Computed values

- Pr5O4(TeO3)2Br3 (space group C2/m): HSE (remark: 4f levels left out) calculated smallest direct gap 4.71 eV, bandgap calculated with spin–orbit coupling (SOC) 4.67 eV, calculated spin-orbit-corrected direct band-gap energy 4.67 eV
- Na2TlLaF8 (space group Pmmm): r²SCAN calculated smallest direct gap 3.80 eV, bandgap calculated with spin–orbit coupling (SOC) 3.68 eV
- CaCePa2O8 (space group I-4m2): HSE calculated smallest direct gap 3.53 eV, bandgap calculated with spin–orbit coupling (SOC) 3.46 eV, calculated spin-orbit-corrected direct band-gap energy 3.46 eV
- γ-K2CO3: r²SCAN calculated smallest direct gap 4.57 eV
- Cs2AgNbO4 (space group I-4): HSE calculated smallest direct gap 4.72 eV, bandgap calculated with spin–orbit coupling (SOC) 3.94 eV
- LiYI3 (space group P2_1/m): HSE calculated smallest direct gap 0.92 eV, bandgap calculated with spin–orbit coupling (SOC) 0.88 eV
- cubic ZrO2 (space group Fm-3m): HSE calculated smallest direct gap 5.38 eV, bandgap calculated with spin–orbit coupling (SOC) 4.98 eV; vs experiment: band gap = 5.8 eV (cubic fluorite, indirect); ZrO2 (monoclinic, P21/c): smallest direct gap = 5.3 eV (electron energy loss spectroscopy)
- AgBiSCl2 (space group Cmcm): HSE calculated smallest direct gap 1.96 eV, bandgap calculated with spin–orbit coupling (SOC) 1.55 eV, calculated spin-orbit-corrected direct band-gap energy 1.55 eV